Simulation summary

fluorite-type SiO2 was studied in DFT (PBEsol), where its structural energy difference relative to the Imma form equals 1115 meV atom⁻¹.
NiCo2As in I-4 was studied in DFT (PBE), where its total magnetic moment per atom equals 0.27 μB per atom.
In2Y3Al3N8 in Cm was studied in DFT (PBE), where its electron effective mass m* equals 0.25 m0.
NiAl in P63/mmc was studied in DFT (PBE) (remark: doubtful), where its average Fermi velocity equals 5.688 10⁵ m/s.
Within DFT (PBEsol), GaMn3 in Pm ((001) in-plane biaxial strain of +0.75%) is found to have a maximum first-shell Mn–neighbour separation r_max of 2.647 Å and a strain perpendicular to the (001) plane of -0.319 %.
In experiments on unstrained SiC (F-43m), the volume is 10.35 Å³/atom (diffraction). Within PET-MAD-S 1.6 (machine-learned potential), β-SiC ((001) in-plane biaxial strain of -0.5%) is found to have a cell volume per atom of 10.3 Å³/atom.
Within MACE-MPA-0 (machine-learned potential), MnFe2Ru2Ni7 in Pmmm is found to have a bulk modulus B_0 of 207 GPa.
Within HSE06@PBE, Sn2F3I in Cmcm (-0.5% uniaxial strain along [100]) is found to have a computed direct gap E_g,dir of 3.176 eV.